AlB3N3As (space group P-6m2) by rev-vdW-DF2 -> volume 14.5 Å³ per atom
pseudowollastonite-type strontium metasilicate, (010) in-plane biaxial strain of -1.5%, no out-of-plane cell relaxation by LDA -> theoretical band gap 4.74 eV
KAg3ZrSe2S2 (space group Cmm2), +2% biaxial strain in the (001) plane by AM05 -> hole mass (harmonic mean over directions) 0.929 m_e
Al2Ir3Mo (space group P4/mmm) by PET-MAD-S 1.6 (machine-learned potential) -> lowest optical phonon at the zone centre (negative if imaginary) 88.57 cm⁻¹
Ni3Pt2V3Mn2 (space group P4/mmm) by PET-OMat-S (machine-learned potential) -> volume 12.9 Å³ per atom
PdLa2P2 (space group P63/mmc), at a pressure of 1.5 GPa by TASK -> theoretical band gap 0.00 eV
GaNaAsH (space group P63mc) by WC (remark: doubtful: it includes the strain energy of another functional's geometry) -> energy of formation -0.34 eV per atom
MnCo7 (space group P-6m2) by LDA (remark: doubtful) -> lowest optical phonon at the zone centre (negative if imaginary) 142.7 cm⁻¹
A-type yttria (space group P-3m1), under uniaxial strain of -3.6% in the [1-100] direction by HSE06 -> volume 13.4 Å³ per atom [lab value: unstrained Y2O3 (Ia-3): volume = 14.87 Å³/atom (diffraction)]
Fe5Mn3 (space group I4/mmm) by r²SCAN -> density of states within about 0.2 eV of the Fermi level 0.659 states/eV per atom, spin polarisation near the Fermi level -0.40 %, shear modulus (Hill average) 89.25 GPa, Young's modulus (Hill average) 224.2 GPa, elastic constant C11 297.3 GPa, elastic constant C12 48.69 GPa
Pb3Zn3S4Te2 (space group P3m1) by AM05 -> energy of formation -0.41 eV per atom
ZnPtPdTe6 (space group P312) by r²SCAN -> density of states within about 0.2 eV of the Fermi level 0.453 states/eV per atom
InCrO2 (space group C2/m) by r²SCAN -> density of states within about 0.4 eV of the Fermi level 0.050 states/eV per atom, largest spin moment on one atom 2.828 μB
Ba2SnO2Se2 (space group P21/m) by r²SCAN -> mean distance from the Se site to its first shell of neighbours 2.469 Å
SnZnAg2STe3 (space group Cm), +2% (001) biaxial strain by HSE06 -> theoretical smallest direct gap 0.441 eV
Cr4CoRh (space group F-43m) by MS-B86bl -> energy of formation 0.21 eV per atom
Ir3ZrGe4 (space group Pm) by r²SCAN -> energy of formation -0.41 eV per atom
MgSn2Pb2S5 (space group R3m) by HSE06 -> theoretical smallest direct gap 0.573 eV
Al5AgCo (space group R3m) by r²SCAN -> volume 15.0 Å³ per atom
Au2Pd10SeS (space group I4/mmm), under uniaxial strain of -1% in the [001] direction by PET-OMat-S (machine-learned potential) -> volume 16.2 Å³ per atom
BiAg3Se4 (space group I-42m) by PET-OMat-S (machine-learned potential) -> shear modulus (Hill average) 9.02 GPa, Young's modulus (Hill average) 25.32 GPa, energy relative to the Pc structure -26.14 meV/atom, Poisson's ratio (Hill average) 0.404, longitudinal speed of sound in a polycrystal 3.047 km/s, transverse speed of sound in a polycrystal 1.222 km/s
Cd3Al2P4 (space group C2/c) by r²SCAN -> volume 22.0 Å³ per atom
TaLaSr2O6 (space group R-3) by HSE06 -> elastic constant C33 196.0 GPa, elastic constant C44 43.63 GPa, Poisson's ratio (Hill average) 0.325, longitudinal speed of sound in a polycrystal 5.569 km/s, transverse speed of sound in a polycrystal 2.838 km/s, elastic Debye temperature 382.2 K
Hf2CuBiN4 (space group Cmcm) by WC -> volume 12.7 Å³ per atom
sulphur dioxide (space group P42/mnm) by r2SCAN+D3(BJ) -> density 3.487 g/cm³, mean distance to the nearest neighbour 1.935 Å, lattice constant a 4.611 Å, lattice constant c 2.870 Å, shortest distance from S to another atom 1.935 Å [lab value: SO2 (phase not stated): density = 1.928 g/cm³ (82 K)]
NbTiHfGe (space group P4mm) by PBEsol -> density of states within about 0.2 eV of the Fermi level 0.733 states/eV per atom, mean Fermi velocity 3.454 10⁵ m/s, shear modulus (Hill average) 52.96 GPa, Young's modulus (Hill average) 141.3 GPa, elastic constant C11 186.7 GPa, elastic constant C12 133.3 GPa
C4H5N3O5 (space group P-1), -2.4% (001) biaxial strain by r2SCAN+D4 -> mean electron mass 4.80 electron masses
C6H12 (space group P21/c), at a pressure of 2 GPa by r2SCAN+D3(BJ) -> theoretical band gap 7.34 eV
KBa2BiO5 (space group Immm), -1.5% biaxial strain in the (010) plane by LAK -> volume 19.0 Å³ per atom
Mo2Ta2S7Te (space group P3m1), under uniaxial strain of -0.5% in the [1-100] direction by HSE06+D3(BJ) -> theoretical band gap 0.00 eV
GaZnCu2Y4 (space group R-3m) by r²SCAN -> bulk modulus 71 GPa
gamma-silicon nitride (space group Fd-3m) by PBEsol -> volume 8.3 Å³ per atom [lab value: Si3N4 (P63/m): volume = 10.39 Å³/atom (200 K, diffraction)]